At the r2SCAN level, L21 FeCo2Ge shows an atomic volume of 11.6 A^3/atom. At the PET-OMAD-S+D3(BJ) (machine-learned potential) level, YScInN3 in Imm2 shows an atomic volume of 12.4 A^3/atom. According to SevenNet-0 (machine-learned potential), ScZrTaO6 in P4_2nm (external pressure of 20 GPa) has an atomic volume of 11.5 A^3/atom. According to PET-OMat-S (machine-learned potential), CeIr3 in R-3m (-1.6% strain applied along the [11-20] axis) has an atomic volume of 18.0 A^3/atom. Experiment gives unstrained CeIr3 (R-3m) a volume of 17.65 Å³/atom (diffraction). According to HISS, CrB-type LaGa has an atomic volume of 28.5 A^3/atom. According to r2SCAN, La2N3 in P-3m1 has an atomic volume of 17.3 A^3/atom. According to PBEsol, AuCu3-type YPt3 has an atomic volume of 16.7 A^3/atom. In the lab, YPt3 (Pm-3m) shows a volume of 16.93 Å³/atom (diffraction). According to r2SCAN, ZrSi7C3Ge5 in R3m has an atomic volume of 17.8 A^3/atom. According to PBEsol, ordered Ge1.5Si0.5C in Cm has an atomic volume of 14.6 A^3/atom. According to r2SCAN, ordered Ti2IrSi1.5Ge0.5 in Amm2 has an atomic volume of 14.8 A^3/atom. At the PBEsol level, Zr8Rh2FeNi in P4212 (-2.25% biaxial strain in the (001) plane) shows an atomic volume of 18.1 A^3/atom. According to PET-OMAD-S (machine-learned potential), wurtzite-stannite copper cadmium germanium sulfide in Pmn2_1 has an atomic volume of 19.3 A^3/atom. When it is measured, the volume is 19.85 Å³/atom (diffraction).